Computed values

At the r²SCAN level, Ru3Mo2 (P-3m1, no. 164) shows a volume of 14.5 Å³ per atom.
At the PBE+U level, NbMn3Ag2O8 (C2/m, no. 12) shows a maximum site-projected spin moment of 3.990 μ_B.
At the MACE-MPA-0+D3(BJ) (machine-learned potential) level, PbGeP2 (R3m) shows a volume of 26.1 Å³ per atom.
According to GGA-PBE, Y5LaO9 (Cm, no. 8) (biaxially strained by +1.6% in the (001) plane) has a calculated direct gap E_g,dir of 3.986 eV.
At the GGA-PBEsol level, WTaN2 (P4/mmm, no. 123) shows a volume of 10.2 Å³ per atom.
According to PET-OMAD-S (machine-learned potential), rhombohedral GaLaO3 (biaxially strained by +1.5% in the (0001) plane) has a lowest zone-centre optic mode frequency (negative when imaginary) of 46.35 cm-1.
When InCuSe2 (I-42d) is measured, the volume is 24.26 Å³/atom (diffraction). According to GGA-PBE, InCuSe2 (C2/m, no. 12) has a volume of 21.0 Å³ per atom.
According to GGA-PBEsol, AlLuSc2O6 (P-6m2, no. 187) (uniaxial strain ε = +1.5% along [0001]) has a hole conductivity effective mass (directional harmonic mean) of 1.082 mₑ, a strain energy of 1.537 meV atom⁻¹ and a uniaxial normal stress (compression negative) of 3.014 GPa.
According to GGA-PBE, GaAlP2 (P3m1) (at 2 GPa) has an electron effective mass m* of 0.29 mₑ.
According to GGA-PBEsol, simple cubic Sb has an average Fermi velocity of 16.20 10⁵ m/s.
At the rev-vdW-DF2 level, TiNbS4 (P-6m2, no. 187) shows a ρ_calc of 3.897 g/cm³, a mean distance to the closest neighbouring atom of 2.457 Å, an a-axis lattice constant of 3.326 Å, a c lattice constant of 11.97 Å and a Ti-site bond length averaged over the 6 nearest neighbours of 2.438 Å.
According to GGA-PBEsol, ordered Cs0.5Rb0.5Cl (P-3m1, no. 164) ((0001) in-plane biaxial strain of +3%, no out-of-plane cell relaxation) has a static dielectric constant ε_0 of 6.7.
At the GGA-PBE level, ScInSe3 (Cm) shows a calculated E_gap of 0.56 eV.
At the HSE level, a free-standing 2D crystal of Mn2PBiS6 shows a maximum site-projected spin moment of 4.143 μ_B.
Experiment gives unstrained Cu2O (cuprite, Pn-3m) a band gap of 2.17 eV. According to GW (G0W0 from PBE), Cu2O (Pn-3m) (+3% uniaxial strain along [111]) (remark: doubtful: the result may have an error that comes from the set-up or the analysis) has a calculated direct gap E_g,dir of 1.041 eV.
According to MS2, ZrNbGeO6 (P3m1, no. 156) has a DOS near E_F (about ±0.2 eV) of 0.291 states/eV per atom.
At the GGA-PBE level, GaInSc2O6 (R32, no. 155) (R32 chemical order, 100% hetero-pairs) shows an enthalpy of formation of -2.55 eV per atom.
At the r²SCAN level, W3Ti2 (Fmmm, no. 69) shows a calculated E_gap of 0.00 eV.
According to GGA-PBEsol, Fe3VN (Pm-3m, no. 221) (remark: doubtful) has a magnetic moment of 0.43 Bohr magnetons per atom.
At the LDA level, Mg2TlRbF6 (P4/mmm, no. 123) (remark: doubtful) shows an electron effective mass m* of 0.67 mₑ.
According to r²SCAN, Cd5HgTe6 (Cm, no. 8) has a Cd-site bond length averaged over the 4 nearest neighbours of 2.839 Å.
At the r²SCAN level, Al3Pt2 (P-3m1, no. 164) (remark: without LO-TO splitting) shows a highest optical phonon frequency at Γ of 358 cm-1.
At the MACE-MPA-0 (machine-learned potential) level, NbTaNa2O6 (C2, no. 5) shows a volume of 14.1 Å³ per atom.
At the GW (G0W0 from PBE) level, ordered Sc0.75Al0.25N (Cmmm, no. 65) shows a calculated E_gap of 1.16 eV.
In the lab, unstrained TaYO4 (C2/c) shows an optical gap of 5.0 eV (single crystal, absorption edge from Tauc plots of polarized transmittance). At the GGA-PBEsol level, M'-TaYO4 (uniaxial strain ε = -1% along [001]) shows a calculated direct gap E_g,dir of 4.370 eV.
According to GGA-PBEsol, a sheet of WS2 has a calculated E_gap of 2.00 eV.
According to GGA-PBEsol, Ru2Co2Ni (R3m) has a volume of 11.8 Å³ per atom.
According to rSCAN, CoTiSi4 (Amm2, no. 38) (remark: doubtful: it includes the strain energy of another functional's geometry) has an enthalpy of formation of -0.20 eV per atom.
As measured, NbP (β, I41md) has a density of 6.54 g/cm³ (X-ray). At the GGA-PBEsol level, NbP (P63/mmc, no. 194) (relaxed from the NiAs structure type) shows a ρ_calc of 6.635 g/cm³, a mean distance to the closest neighbouring atom of 2.523 Å, an a-axis lattice constant of 3.272 Å, a c lattice constant of 6.689 Å and a minimum distance from Nb to any other atom of 2.523 Å.
At the HSE06@PBE level, In6TeSe2S3 (Cm, no. 8) (uniaxial strain ε = -2.4% along [100]) shows a calculated direct gap E_g,dir of 1.156 eV.
According to WC, SbO2 (I41/amd, no. 141) has a DOS near E_F (about ±0.2 eV) of 0.235 states/eV per atom.
According to GGA-PBEsol, YAgSTe (R3m, no. 160) has a volume of 23.6 Å³ per atom.